1. tetragonal mercury(I) chloride (I4/mmm): r²SCAN+rVV10 V/N 27.0 Å^3/atom [experimental value: volume 27.35 Å³/atom (diffraction)]
2. hexagonal InTa2C (P6_3/mmc): PET-MAD-S 1.6 (machine-learned potential) V/N 15.5 Å^3/atom
3. orthorhombic K2SbNbO6 (Pmm2), -2% biaxial strain parallel to (100): DFT-PBEsol V/N 12.2 Å^3/atom
4. tetragonal MgNaAs (P4/nmm): PET-OMat-S+D3(BJ) (machine-learned potential) V/N 22.0 Å^3/atom [experimental value: volume 23.18 Å³/atom (diffraction)]
5. ScPb2NbO6 (Pmm2), -3% biaxial strain in the (010) plane: SevenNet-l3i5 (machine-learned potential) V/N 13.8 Å^3/atom
6. Pb2Si6CGe7 (P3m1): DFT-PBEsol V/N 21.8 Å^3/atom
7. cubic SnAuMgLi (F-43m): optB88-vdW V/N 19.0 Å^3/atom [experimental value: volume 16.89 Å³/atom (diffraction)]
8. cubic Sn3Si5 (P-43m): GFN1-xTB (tight binding) V/N 25.6 Å^3/atom
9. trigonal Ni2RuSi6 (P-3m1): rVV10 V/N 14.3 Å^3/atom
10. trigonal Ge2InGaTe5 (P3m1), +2% biaxial strain parallel to (0001): rev-vdW-DF2 V/N 28.6 Å^3/atom
11. cubic Li4OS (P-43m): DFT-PBE V/N 17.3 Å^3/atom
12. tetragonal PtCs3F5 (P4/mbm): DFT-r2SCAN V/N 23.0 Å^3/atom
13. orthorhombic Pt3GeSi (Cmcm), -1% biaxial strain parallel to (001): MACE-MPA-0 (machine-learned potential) V/N 15.6 Å^3/atom
14. 2H-SiGe: revTPSS V/N 20.9 Å^3/atom
15. trigonal AlGa4In3Se8 (P3m1), +1% uniaxial strain parallel to [1-100]: MACE-MPA-0+D3(BJ) (machine-learned potential) V/N 26.7 Å^3/atom
16. orthorhombic SnTiPb2O6 (Pmm2): DFT (LDA) V/N 12.7 Å^3/atom